DFT-PBEsol gives F4KNaNi in I4mm ((001) plane strained biaxially by +2.4%, remaining dimensions unchanged) a largest spin moment on one atom of 1.695 μB, an energy relative to the unstrained cell of 5.279 meV/atom and a mean in-plane stress, positive in tension of 2.941 GPa.
PBE+U predicts that B2Fe2O6Sr in I4/mcm has a largest spin moment on one atom of 3.740 μB.
WC gives EuSrAsI in R3m (+4.5% shear strain between [1-100] and [0001]) a largest spin moment on one atom of 6.790 μB.
PBE+U predicts that Fe3N4 in Fd-3m (on the lattice of Fe3O4) has a largest spin moment on one atom of 3.723 μB.
DFT-PBE gives YBiCr2O6 in R3 (+3.6% biaxial strain in the (0001) plane) a largest spin moment on one atom of 2.722 μB, an energy relative to the unstrained cell of 21.41 meV/atom and a mean in-plane stress, positive in tension of 7.591 GPa.
DFT (LDA) predicts that Al2Mo in Fm-3m (remark: doubtful) has a largest spin moment on one atom of 0.007 μB.
DFT-r2SCAN predicts that MgMnTe2 in P-4m2 (under uniaxial strain of +2.4% in the [001] direction) has a largest spin moment on one atom of 4.369 μB.
DFT-r2SCAN gives CrGaHg4O7 in P6_3/mmc a largest spin moment on one atom of 3.050 μB.
DFT-HSE06 gives an atomically thin sheet of AsMn2PS6 (ε_biax = +3% in plane) a largest spin moment on one atom of 4.280 μB.
DFT-PBEsol predicts that vanadium(IV) oxide in I4/mmm (remark: doubtful) has a largest spin moment on one atom of 0.708 μB.
DFT-r2SCAN predicts that nickel hexathiohypodiphosphate in C2/m (under uniaxial strain of +3% in the [100] direction) (remark: not the ground state) has a largest spin moment on one atom of 1.374 μB. Experimentally, unstrained NiPS3 (monoclinic layered honeycomb, C2/m) has an ordered moment of 1.05 μB (for Ni, quoted from earlier experiment).
DFT-PBE gives GeHf10V3 in P6_3/mmc a largest spin moment on one atom of 0.230 μB.
LDA+U predicts that cubic perovskite O3PbV (remark: doubtful) has a largest spin moment on one atom of 1.143 μB.
DFT-r2SCAN gives AgO8V3Y in P3m1 a largest spin moment on one atom of 1.050 μB.
PBE+U predicts that Ba5Cr3Fe2O14 in Cm has a largest spin moment on one atom of 4.150 μB.
DFT-PBE gives Sc6Ni7Zn8Al8 in Fm-3m a largest spin moment on one atom of 0.000 μB.
DFT-PBEsol gives AlFeO6Sc2 in C2/m (remark: doubtful) a largest spin moment on one atom of 2.022 μB.
PBE+U predicts that F7HfKMn in Cmcm has a largest spin moment on one atom of 4.690 μB.
PBE+U gives MnNa2Nb2O7 in Cmcm a largest spin moment on one atom of 4.630 μB.
PBE+U gives LiO4PdV in Imma a largest spin moment on one atom of 0.000 μB.
DFT-HSE06 gives TiPtSe2Te2 in P-3m1 (at 4 GPa) a largest spin moment on one atom of 0.325 μB.
vdW-DF predicts that bismuth iron oxide in P4mm (+1.6% (001) biaxial strain) has a largest spin moment on one atom of 3.721 μB. Experiment gives BiFeO3 (R3c) an ordered moment of 3.9 μB (for Fe, give or take 0.2, including the spin that spreads onto neighbouring oxygen, at 5 K, by inelastic neutron scattering, on a single crystal).
DFT-PBEsol predicts that Fe2Ni2Pt in I4mm has a largest spin moment on one atom of 2.669 μB.
LAK gives Cr3FeSi4 in R3 (remark: doubtful) a largest spin moment on one atom of 1.648 μB.